Computed values

Within r2SCAN+rVV10, RuAu₅Sb₅BrF₃₆ [P-1] is found to have a bulk modulus of 22 GPa.
MgLu₂SiO₆ [P2₁/c] was studied in r²SCAN, where its bulk modulus equals 202 GPa.
Within r2SCAN+D4, Sc3Bi2Br2 [R-3m] is found to have a bulk modulus of 30 GPa.
WMo2Te6 [Cmcm] was studied in r2SCAN+rVV10, where its bulk modulus equals 40 GPa.
MoLiO₃ [P-1] was studied in r2SCAN+rVV10, where its bulk modulus equals 98 GPa.
RbSc8Cl8 [R-3m] was studied in GGA-PBEsol, where its bulk modulus equals 22 GPa.
Within r²SCAN, Zr₃ScC₂ [P-3m1] is found to have a bulk modulus of 121 GPa.
Within r2SCAN+rVV10, HfY₈N₈F₂ [R3m] is found to have a bulk modulus of 147 GPa.
Al₁₆CuPd₆Sc₆ [Fm-3m] was studied in r²SCAN, where its bulk modulus equals 113 GPa.
MoB [I4₁/amd] was studied in r²SCAN, where its bulk modulus equals 326 GPa. Experimentally, MoB (I41/amd) has a bulk modulus of 311 GPa (powder, angle-dispersive X-ray diffraction in a diamond anvil cell).
In₄Cd₄Pd₄IrLi₃ [P4/mmm] was studied in r2SCAN+rVV10, where its bulk modulus equals 106 GPa.
Co₅O₈ [P-3m1] was studied in r2SCAN+U+rVV10, where its bulk modulus equals 118 GPa.